How well do first-principles methods describe Ba5Cd2Sb4O2 (C2/m)?

Volume: calculated: r2SCAN+rVV10 29.48 Å³/atom; r²SCAN 30.15 Å³/atom; GGA-PBE 30.59 Å³/atom | lab: 29.47 Å³/atom (200 K, diffraction)